Q: What does r2SCAN give for Ti6CTe in R-3m?
A: The cell volume per atom is 16.4 Å3/atom.

Q: What does r2SCAN+U give for Mg3FeO4 in P21/m?
A: The cell volume per atom is 9.6 Å3/atom.

Q: What does r2SCAN give for Ag<sub>3</sub>GeS<sub>4</sub> in I-42m?
A: The cell volume per atom is 22.4 Å3/atom.

Task: estimate the r2SCAN result for CrY<sub>6</sub>Ge<sub>2</sub>S<sub>14</sub> in P1.
Answer: cell volume per atom 21.1 Å3/atom

Q: What does r2SCAN+U give for Sr2NiPuO6 in P21/c?
A: The cell volume per atom is 13.3 Å3/atom.

Q: What does r2SCAN+rVV10 give for PaTlK<sub>2</sub>S<sub>4</sub> in P2/m?
A: The cell volume per atom is 28.3 Å3/atom.

Q: What does r2SCAN give for Au<sub>2</sub>Cr in C2/m?
A: The cell volume per atom is 16.7 Å3/atom.

Task: estimate the r2SCAN+U result for RbNiCr2O8 in P-3.
Answer: cell volume per atom 14.6 Å3/atom

Q: What does r2SCAN give for W<sub>2</sub>La<sub>2</sub>C<sub>3</sub> in P2<sub>1</sub>/c?
A: The cell volume per atom is 16.4 Å3/atom.

Task: estimate the r2SCAN result for Bi<sub>4</sub>PdNi<sub>2</sub> in C2/m.
Answer: cell volume per atom 22.9 Å3/atom

Q: What does r2SCAN+rVV10 give for C<sub>9</sub>H<sub>10</sub>NO<sub>12</sub>Tb in P-1?
A: The cell volume per atom is 9.8 Å3/atom.

Q: What does r2SCAN give for Al<sub>3</sub>Zn<sub>8</sub>Ag<sub>2</sub> in P2/m?
A: The cell volume per atom is 15.9 Å3/atom.

Q: What does r2SCAN give for Rb2ReO2F4 in Cmc21?
A: The cell volume per atom is 16.8 Å3/atom.

Q: What does r2SCAN give for Ag<sub>2</sub>CdC<sub>2</sub>O<sub>6</sub> in R-3?
A: The cell volume per atom is 12.2 Å3/atom.

Task: estimate the r2SCAN result for Ni<sub>10</sub>HfY in Pmmm.
Answer: cell volume per atom 12.8 Å3/atom

Task: estimate the r2SCAN result for La2Ir4SnAs3 in P-4m2.
Answer: cell volume per atom 19.4 Å3/atom

Task: estimate the r2SCAN+U result for Fe<sub>4</sub>MnBi<sub>5</sub>O<sub>15</sub> in P1.
Answer: cell volume per atom 12.5 Å3/atom

Q: What does r2SCAN give for CuAgAu6 in P4/mmm?
A: The cell volume per atom is 16.8 Å3/atom.

Task: estimate the r2SCAN result for Rh<sub>2</sub>ZrHf in Cmcm.
Answer: cell volume per atom 17.8 Å3/atom

Measurements on CrF4 (C2/c) find a volume of 12.42 Å³/atom (diffraction).
Task: estimate the r2SCAN+U+rVV10 result for α-CrF<sub>4</sub>.
Answer: cell volume per atom 11.9 Å3/atom

Q: What does r2SCAN give for Pt<sub>2</sub>NiMg<sub>3</sub>Y<sub>3</sub> in P-62m?
A: The cell volume per atom is 20.8 Å3/atom.

Q: What does r2SCAN give for olivine YbNaGeO<sub>4</sub>?
A: The cell volume per atom is 13.4 Å3/atom.

Q: What does r2SCAN+U give for Ba2MgMo4(P2O7)4 in P1?
A: The cell volume per atom is 14.0 Å3/atom.

Q: What does r2SCAN give for CuScSnSe3 in Pnma?
A: The cell volume per atom is 23.8 Å3/atom.

Task: estimate the r2SCAN result for AgTe2F11 in Ima2.
Answer: cell volume per atom 17.0 Å3/atom

Measurements on CuF2 (P21/c) find a volume of 11.57 Å³/atom (diffraction).
Q: What does r2SCAN+U give for CuF2 in P42/mnm?
A: The cell volume per atom is 11.2 Å3/atom.

Task: estimate the r2SCAN+rVV10 result for C15H15FN4O4 in P-1.
Answer: cell volume per atom 9.1 Å3/atom

Q: What does r2SCAN give for RuCoSc<sub>2</sub> in Fm-3m?
A: The cell volume per atom is 16.0 Å3/atom.

Task: estimate the r2SCAN result for LiGaTeS in Cc.
Answer: cell volume per atom 24.6 Å3/atom

Q: What does r2SCAN+rVV10 give for Pb<sub>2</sub>SrI<sub>6</sub> in C2/m?
A: The cell volume per atom is 43.5 Å3/atom.

Q: What does r2SCAN give for Ga<sub>3</sub>La<sub>7</sub> in P6<sub>3</sub>mc?
A: The cell volume per atom is 32.8 Å3/atom.

Task: estimate the r2SCAN result for Ba8RhIn2 in C2/m.
Answer: cell volume per atom 51.2 Å3/atom